DFT (r2SCAN) predicts that Cu3RuO6 (space group R-3) has a mean atomic volume of 10 Å³/atom.
DFT (r2SCAN) predicts that the (111) surface of AuCu3-type YIn3 (space group Pm-3m) has a vacuum work function of 4.0 eV.
DFT (r2SCAN) gives CsCl-type InPd a net magnetic moment μ of 0.0 Bohr magnetons per atom.
DFT (r2SCAN) gives the (114) face of tetragonal Bi₂SrZn (space group I4/mmm, No. 139) a vacuum work function of 3.6 eV.
DFT (r2SCAN) predicts that hexagonal PdPrSb (space group P6₃/mmc, No. 194) (remark: 4f moments left out) has a net magnetic moment μ of 0.0 Bohr magnetons per atom.
r2SCAN+DMFT at 600 K with no U on the anions predicts that K2NiF4-type Ba₂O₄Ru (space group I4/mmm, No. 139) has an optical spectral weight ratio SW_DMFT/SW_band (0.5 eV cutoff) of 76 %, a DMFT-calculated visible light transmission (VLT) through a 10 nm layer of 69.7 %, a DMFT-calculated solar-weighted absorptance of the optically smooth metal of 73 %, an α_DMFT(λ = 633 nm) of 11.9 per μm, a 633 nm optical reflectivity within DMFT of 20 % and a band gap in the paramagnetic state (DMFT optics) of 0.0 eV.
DFT (r2SCAN) gives LaMoN3 (space group C2/c) a net magnetic moment μ of 0.0 Bohr magnetons per atom.
HSE06 with independent particles, at 589 nm predicts that rhombohedral B₂LaO₆Sc (space group R-3, No. 148) (wavelength: 589) has a refractive index n at 589 nm from the HSE06 band structure (below the direct band gap) of 1.79 and a Δn at 589 nm (HSE06 bands, for hν < direct E_g) of 0.059.
DFT (r2SCAN) gives the (101) face of tetragonal Al₇Cu₂Ir (space group P4/mnc, No. 128) a surface energy σ of 1.4 J/m2.
Experimentally, Ga2SeTe2 (defect zincblende with ordered vacancy planes, F-43m) has a band gap of 1.22 eV (optical transmission and reflectance). hybrid DFT (HSE06) gives monoclinic Ga₂SeTe₂ (space group Cc, No. 9) a computed smallest valence-to-conduction band separation at the same k-point of 2.05 eV.
r2SCAN+rVV10 predicts that the (11-23) face of rhombohedral ordered ZnSe₀.₂₅S₀.₇₅ (space group R3m, No. 160) has a surface energy σ of 0.8 J/m2.
AMSET without the carriers' screening of phonons (r2SCAN's bands fitted to HSE06's, with spin-orbit coupling) gives BiSb3Te6 (space group Pm) an n-type Seebeck coefficient S (10¹⁹ cm⁻³, 300 K, AMSET) of -165 μV/K, a Fröhlich scattering rate for electrons in the pristine material at 300 K of 23.1 per ps and a polar optical phonon (POP) fraction of intrinsic electron scattering at 300 K of 92 %.
r2SCAN+U gives the (100) surface of RaMgCrF7 (space group P21/c) (no spin) a surface energy σ of 0.6 J/m2.
Boltzmann equation in r2SCAN, with Ga's mass set to 52 predicts that orthorhombic BGa₃O₆ (space group Pnma, No. 62) (temperature: 300, mass of: Ga, mass: 52.0) has a wave-like tunneling fraction of the lattice thermal conductivity at 300 K from the Boltzmann transport equation in r2SCAN with the mass of one element altered of 11.64 %, a four-phonon contribution to the total scattering rate of heat-carrying phonons at 300 K with one element's mass modified (BTE, r2SCAN) of 7.1 %, a Λ_50 at 300 K (phonon BTE, r2SCAN, mass of one element changed) of 23.4 nm, a lattice thermal conductivity along the a axis at 300 K from the Boltzmann transport equation in r2SCAN with the atomic mass of one element changed of 4.74 W/(m K), a κ_l,b (300 K, BTE, r2SCAN, mass substitution on one element) of 5.49 W/(m K) and a c-axis lattice thermal conductivity at 300 K from the Boltzmann transport equation in r2SCAN with the atomic mass of one element altered of 6.28 W/(m K).
r2SCAN's bands fitted to HSE06's (with spin-orbit coupling) gives Cu2In2SiS6 (space group C2) (temperature: 600, bands: hse06, carriers: holes, doping: 19) a HSE06+SOC band gap of the bands used of 2.08 eV.
DFT (r2SCAN) gives rhombohedral Ca₂Hf₇O₁₆ (space group R-3, No. 148) a r2SCAN full-QHA average linear CTE at 300 K of 7.6 ppm/°C and a proportion of the positive part of the thermal expansion coefficient α at 300 K cancelled by phonons with Grüneisen parameter γ < 0, from the r2SCAN functional of 0.00 %.